First-principles data

PBE predicts that face-centered cubic Co has a C12 of 170.7 GPa, a C44 of 145.2 GPa, a largest on-site spin moment of 1.714 μB, a polycrystalline Poisson's ratio ν (Hill average) of 0.291, a longitudinal wave velocity of the polycrystalline aggregate of 6.242 km/s and a shear sound speed (polycrystalline) of 3.387 km/s. When it is measured, the C12 is 160 GPa (298 K), the C44 is 92 GPa (298 K) and the Poisson's ratio is 0.337 (β (fcc), 298 K). When Co (P63/mmc) is measured, the transverse speed of sound is 3000 m/s. When Co (cubic close-packed (fcc), nanocrystalline, Fm-3m) is measured, the ordered moment is 1.8 μB (film, 21.6 nm, for Co, 300 K, SQUID magnetometry). When Co (fcc + hcp) is measured, the longitudinal speed of sound is 5.749 km/s (polycrystal, cast, mixed 33% fcc and 67% hcp). LDA gives B2 AlCo (at a pressure of 20 GPa) an atomic volume of 10.1 Å³/atom. PBE+D3(BJ) predicts that AlB5P6 [P-62m] (at 4 GPa) has a volumetric change of -9.360 %. PBEsol gives Ti2NBr [P-6m2] an atomic volume of 13.1 Å³/atom. PBE+D3(BJ) gives Pb3La5 [P6_3/mcm] an atomic volume of 34.5 Å³/atom. PBEsol predicts that ordered AlTa0.5Nb0.5O4 [Cm] (uniaxially strained by -4.5% along [010], zero transverse strain) has a strain energy of 30.05 meV per atom and a σ (uniaxial, tension positive) of -18.31 GPa. PBE gives AlCoNi [F-43m] (-2.25% equibiaxial strain in (001), other strain components zero) a density of states within about 0.2 eV of the Fermi energy of 1.491 states/eV per atom, a ⟨v_F⟩ of 1.739 10⁵ m/s, a spin polarization P close to the Fermi level of -65.81 %, a largest on-site spin moment of 0.776 μB, a strain energy of 13.96 meV per atom and a direction-averaged in-plane stress σ_ip (positive for tension) of -6.902 GPa. r2SCAN gives CuAl [Fd-3m] (remark: doubtful) a density of states within about 0.4 eV of the Fermi energy of 0.319 states/eV per atom.